DFT results

optB86b-vdW run on CuAu-ordered Ga₀.₅Al₀.₅As finished: V/N = 23.1 Å^3/atom
r2SCAN+rVV10 run on In₃AgK₂Se₆ (C2/c, No. 15) finished: V/N = 29.9 Å^3/atom; vs measured: volume 29.69 Å³/atom (293 K, diffraction)